formula & method & calculated direct band gap [eV] & expt. \\
\hline
face-centered cubic argon & DSH & 14.73 & band gap 14.2 eV (exciton series limit in absorption and reflection) \\